Simulation summary

HSE run on ordered Hg0.25Zn0.75S0.25Se0.75 (Cm, No. 8), (010) surface plane, d_slab = 6.0 Å finished: E_vac − E_VBM = 6.24 eV
r2SCAN+rVV10 run on Bi2SSeI2 (Pm, No. 6), sheet, N = 3 layers finished: m_e* = 0.25 mₑ
r²SCAN run on SrAg6Zn6 (C2/m), Au substituting for Zn (site 1 of 2), 1 in 12 finished: substitution energy = -0.53 eV
GGA-PBEsol run on NbSi2 (P3112, No. 151), neutral niobium-on-silicon antisite defect, 27-atom supercell finished: density of states N(E) averaged over approximately E_F ± 0.4 eV = 0.361 states/eV per atom
GGA-PBEsol run on IrY2Si2, (100) film, film thickness ~13 Å, plane indexed on the ordered lattice, Sc replacing the outermost Y atoms finished: calculated band gap E_g = 0.00 eV
r2SCAN+D3(BJ) run on BiAuSbF12 (P1, No. 1) finished: density of states N(E) averaged over approximately E_F ± 0.4 eV = 0.170 states/eV per atom
r²SCAN run on ScYRb2Se4 (P2/m, No. 10) finished: length of lattice vector a = 7.146 Å, b lattice parameter = 4.125 Å, cell length c = 8.269 Å
r²SCAN run on rhombohedral perovskite NbKO3, substitutional tantalum on the potassium site, 1/7 substitution finished: substitution energy = 3.08 eV
GGA-PBEsol run on CdPb4S2Se3 (Cm, No. 8) finished: harmonic mean of the directional hole effective masses = 0.214 mₑ
HSE run on UCs2I6 (P-3m1, No. 164) finished: maximum atom-resolved spin moment = 2.012 μB
GGA-PBEsol run on Nb7HfC6Si2 (P3m1, No. 156) finished: C33 = 366.7 GPa, C44 = 196.1 GPa, VRH Poisson's ratio = 0.254
GGA-PBEsol run on CdS (P42/mnm) finished: C44 = 13.12 GPa, VRH Poisson's ratio = 0.410; vs experimental value: CdS (P63mc): Poisson's ratio = 0.364 (isotropic average of measured elastic constants)
HSE run on VLaO4 (I41/a, No. 88), (001) surface plane, d_slab = 14.8 Å finished: surface formation energy = 0.61 J m-2
HSE12+SOC run on PdCsBr3 (C2/m, No. 12), (010) surface plane, d_slab = 5.4 Å (remark: doubtful: it includes the strain energy of another functional's geometry) finished: surface formation energy = 0.04 J m-2
HSE run on Cd2BeSeTe2 (I-4m2, No. 119), (100) surface plane, d_slab = 10.6 Å finished: electron affinity = 3.52 eV
MS0 run on SnZr4C2Sb (P-6m2, No. 187) (remark: doubtful: it includes the strain energy of another functional's geometry) finished: heat of formation = -0.86 eV atom⁻¹
TASK run on AuPd3Sb8 (R-3, No. 148) finished: density of states N(E) averaged over approximately E_F ± 0.4 eV = 0.303 states/eV per atom
HSE run on CdZnSeTe (R3m), neutral Cd interstitial, 28-atom cell, from the pure elements finished: ΔE_f = 1.49 eV
HSE run on Cu7Ag2 (P-31m, No. 162), neutral vacant copper site (next to 6 Ag and 6 Cu), Ag-rich limit, 27-atom supercell (remark: doubtful: it includes the strain energy of another functional's geometry) finished: ΔE_f = 0.59 eV
HSE12s run on Zn2PdBa (R3m, No. 160), (11-20) surface plane, d_slab = 4.4 Å finished: density of states N(E) averaged over approximately E_F ± 0.2 eV = 0.575 states/eV per atom
r²SCAN run on SnGeSe4 (P1) finished: calculated band gap E_g = 1.69 eV
r²SCAN run on Zn7Pt (Fm-3m, No. 225), substitutional nickel on the platinum site, 1/4 substitution finished: substitution energy = 0.88 eV
BLYP run on Ag2AsSe3 (Imm2, No. 44), (010) surface plane, d_slab = 6.0 Å (remark: doubtful) finished: work function Φ = 4.89 eV
r²SCAN run on TaNbMoP3 (Amm2), (010) surface, 8.1 Å film finished: ⟨d_NN⟩ = 2.471 Å, separation of the film's two opposite outermost atomic planes = 7.189 Å, shortest interatomic contact = 2.380 Å
BLYP run on Sn4PtIr (P4/mmm, No. 123), (101) surface plane, d_slab = 14.8 Å (remark: doubtful: it includes the strain energy of another functional's geometry) finished: surface formation energy = 0.24 J m-2
HSE run on Rh2Ta (I41/amd, No. 141), (001) surface plane, d_slab = 12.0 Å finished: density of states N(E) averaged over approximately E_F ± 0.2 eV = 0.370 states/eV per atom
optB86b-vdW run on AuPt3Sr2Si4 (P-4m2, No. 115), neutral platinum-on-gold antisite defect, 40-atom supercell finished: density of states N(E) averaged over approximately E_F ± 0.4 eV = 0.432 states/eV per atom
r²SCAN run on VTiO4 (C2221, No. 20) finished: density of states N(E) averaged over approximately E_F ± 0.4 eV = 0.207 states/eV per atom, near-E_F spin polarization = 99.47 %, maximum atom-resolved spin moment = 0.878 μB
GGA-PBEsol run on Al2FeMn (I-4m2, No. 119) finished: density of states N(E) averaged over approximately E_F ± 0.4 eV = 0.756 states/eV per atom, near-E_F spin polarization = -34.85 %, maximum atom-resolved spin moment = 2.501 μB
r²SCAN run on ZrSc4Mg (P4/mmm, No. 123) finished: density of states N(E) averaged over approximately E_F ± 0.4 eV = 1.364 states/eV per atom
r²SCAN run on PdCo5 (P-3m1, No. 164), substitutional silver on the palladium site, 12.5% Ag substitution finished: density of states N(E) averaged over approximately E_F ± 0.4 eV = 0.758 states/eV per atom, near-E_F spin polarization = -64.54 %, total spin magnetic moment of the cell = 73.86 μB, maximum atom-resolved spin moment = 2.020 μB
HSE run on Ag8LaTe6 (R-3, No. 148), (11-20) surface plane, d_slab = 7.6 Å finished: calculated band gap E_g = 0.00 eV